First-principles data

| Formula | Space group | Case | experiment | Functional | Remark | Result |
|---|---|---|---|---|---|---|
| perovskite RbCoF3 | - | - | - | HSEsol | - | theoretical smallest direct gap 4.85 eV |
| orthorhombic BaGd2ZnO5 | No. 62 | - | - | r2SCAN+D4 | in its own antiferromagnetic order | magnetic moment per atom 0.00 μB/atom |
| Bi2Ge3O9 | P63/m | - | - | DFT (r2SCAN) | - | elastic stiffness constant C33 74.1 GPa; elastic stiffness constant C44 29.5 GPa; elastic stiffness constant C66 46.8 GPa |
| wakefieldite (YVO4) | - | - | static permittivity 11.03 (polycrystal, microwave TE01δ resonator) | hybrid DFT (HSE06) | - | εs 11.5 |
| C40 VSi2 | - | - | a = 4.562, c = 6.359 Å (hexagonal, CrSi2 type) | B3LYP | - | a-axis length 4.584 Å; cell parameter along the c axis 6.349 Å |
| Ba2YInSe5 | Cmc21 | - | a = 4.252, b = 18.74, c = 13.271 Å (153 K, diffraction, on the paper's own axes) | DFT-PBEsol | - | a-axis length 4.240 Å; b 18.629 Å; cell parameter along the c axis 13.156 Å |
| monoclinic RbBa2P5O15 | No. 7 | - | - | DFT-PBE | - | a-axis length 8.850 Å; b 7.457 Å; cell parameter along the c axis 14.157 Å; lattice angle β 128.61 ° |
| rock-salt AgCl | - | - | volume 21.33 Å³/atom (diffraction) | revTPSS | - | V/N 21.1 Å3/atom |
| MnSiO3 | P21/c | - | - | BLYP | - | shear modulus (isotropic average) 26.2 GPa; E (polycrystalline average) 73.0 GPa; effective isotropic Poisson ratio 0.395; elastic stiffness constant C11 220 GPa; elastic stiffness constant C12 90.5 GPa; elastic stiffness constant C13 108 GPa |
| rhombohedral Cs4PbBr6 | - | - | - | r2SCAN+D3 | the highest of several in any direction | longitudinal optical phonon frequency at the Γ point 129 cm⁻¹ |
| Ca3Al2Si3O12 | Ia-3d | - | volume 9.77 Å³/atom (100 K, diffraction) | r2SCANh | - | V/N 10.3 Å3/atom |
| matlockite-type SrClF | - | - | volume 19.74 Å³/atom (diffraction) | MS2 | - | V/N 19.7 Å3/atom |
| orthorhombic GeS | Pnma | - | volume 20.48 Å³/atom (diffraction) | vdW-DF-cx | - | V/N 20.0 Å3/atom |
| Ba2TiO4 | P21/c | - | volume 17.65 Å³/atom (diffraction) | DFT (r2SCAN) | - | V/N 17.8 Å3/atom |
| tetragonal PtHg2 | No. 123 | - | volume 21.33 Å³/atom (diffraction) | rVV10 | - | V/N 23.7 Å3/atom |
| B2 YAu | Pm-3m | - | a = 3.559 Å (CsCl type, 298 K) | LAK | - | a-axis length 3.644 Å |
| rock-salt NaBr | Fm-3m | - | C44 9.98 GPa (cubic, single crystal, 300 K) | r2SCAN+D3 | - | elastic stiffness constant C33 54.0 GPa; elastic stiffness constant C44 11.1 GPa; elastic stiffness constant C66 11.1 GPa |
| CeCoIn5 | P4/mmm | - | volume 22.80 Å³/atom (diffraction) | optB88-vdW | - | V/N 23.2 Å3/atom |
| orthorhombic GdPt | No. 62 | - | a = 7.164, b = 4.458, c = 5.574 Å (diffraction, on the paper's own axes) | PBE0 | - | a-axis length 7.116 Å; b 4.574 Å; cell parameter along the c axis 5.598 Å |
| cubic Sr(NO3)2 | No. 205 | r2SCAN-D4 optimized structure | electronic permittivity 2.46 | DFT (r2SCAN) | - | optical dielectric constant 2.49 |
| rock-salt CaS | - | r2SCAN-optimized structure | - | DFT-PBEsol | on the structure from r²SCAN | optical dielectric constant 5.12 |
| Li2WO4 | R-3 | - | volume 13.61 Å³/atom (diffraction) | PET-OMATPES (a learned potential that was trained on r2SCAN), at its own relaxed structure and not DFT's | - | V/N 13.4 Å3/atom |
| AgSbO3 | Fd-3m | - | band gap 2.3 eV (powder, spectroscopic ellipsometry) | optB88-vdW | - | theoretical smallest direct gap 0.14 eV |
| skutterudite IrAs3 | - | - | bulk modulus 150 GPa (skutterudite) | hybrid DFT (HSE06) | - | compression modulus 152 GPa |
| AlVTe2O8 | P21/c | - | volume 13.05 Å³/atom (298 K, diffraction) | r2SCAN+rVV10 | - | V/N 12.7 Å3/atom |
| α-KHF2 | I4/mcm | - | formation enthalpy -927.8 kJ/mol (298.15 K, evaluated thermochemical table) | hybrid DFT (HSE06) | - | E_f -2.35 eV atom⁻¹ |
| permingeatite (Cu3SbSe4) | - | - | shear modulus 19 GPa (298 K), Young's modulus 53 GPa (298 K), Poisson's ratio 0.3 (polycrystal, 96.6% dense, 295 K, from measured sound velocities) | revPBE+D3 | - | shear modulus (isotropic average) 19.3 GPa; E (polycrystalline average) 53.0 GPa; effective isotropic Poisson ratio 0.373; elastic stiffness constant C11 85.9 GPa; elastic stiffness constant C12 62.4 GPa; elastic stiffness constant C13 61.9 GPa |
| calcite-type GaBO3 | No. 167 | - | - | DFT (r2SCAN) | - | E_f -2.34 eV atom⁻¹ |
| xenotime YPO4 | No. 141 | - | - | PBEsol, harmonic, on the crystal relaxed again in that | - | frequency of the highest optical mode at Γ with LO–TO splitting 1160 cm⁻¹ |
| Gd5Si3 | P63/mcm | - | - | r2SCAN+D3 | - | spin magnetic moment of Gd 7.31 μ_B |
| CdSc2S4 thiospinel | - | r2SCAN-optimized structure | band gap 2.3 eV (spinel) | QSGW with the vertex | - | theoretical smallest direct gap 2.55 eV |
| paramelaconite (Cu4O3) | - | - | volume 12.09 Å³/atom (diffraction) | LAK | - | V/N 12.5 Å3/atom |